| Crystal | Space group | Functional | Remark | Calculated min. direct gap [eV] | experiment |
|---|---|---|---|---|---|
| MgCd<sub>2</sub>I<sub>6</sub> | P-31m | r²SCAN+rVV10 | - | 3.12 | - |
| Pb<sub>2</sub>CdTeO<sub>6</sub> | P2<sub>1</sub>/c | DFT-HSE06 | - | 3.35 | - |
| In<sub>3</sub>I<sub>2</sub>Br | Cmcm | DFT-HSE06 | - | 1.34 | - |
| CaMgBe<sub>4</sub>As<sub>4</sub> | P-3m1 | DFT-HSE06 | - | 2.21 | - |
| Li<sub>3</sub>TaO<sub>4</sub> | C2/m | DFT-HSE06 | - | 5.21 | Li3TaO4 (alloy, Fm-3m): smallest direct gap 4.95 eV (diffuse reflectance) |
| GeS | P2<sub>1</sub>/c | DFT-HSE06 | - | 1.73 | GeS (Pnma): smallest direct gap 1.6 eV (single crystal, room-temperature absorption) |
| HgCdO<sub>2</sub> | R-3m | r²SCAN+rVV10 | - | 0.87 | - |
| Ca2LaVO6 | Cmc21 | DFT-HSE06 | - | 4.16 | - |
| Ca<sub>3</sub>NCl<sub>3</sub> | Pm-3m | DFT-HSE06 | - | 2.52 | - |
| Na<sub>4</sub>V<sub>2</sub>O<sub>7</sub> | C2/c | DFT-HSE06 | - | 5.23 | - |
| CsRbZnO<sub>2</sub> | Ima2 | DFT-HSE06 | - | 3.52 | - |
| Ac<sub>3</sub>Al<sub>3</sub>Si<sub>3</sub>O<sub>12</sub>N<sub>2</sub> | C2 | DFT-HSE06 | - | 5.35 | - |
| Sr2AlH4I3 | P21 | DFT-HSE06 | - | 4.83 | - |
| Sr<sub>2</sub>Sm<sub>8</sub>S<sub>9</sub>F<sub>10</sub> | I-4m2 | DFT-r2SCAN | 4f levels left out | 0.60 | - |
| PbPt<sub>2</sub>O<sub>6</sub> | P-31m | DFT-HSE06 | - | 3.09 | - |
| tetragonal Ruddlesden-Popper Sr<sub>3</sub>Hf<sub>2</sub>O<sub>7</sub> | - | DFT-HSE06 | - | 5.48 | - |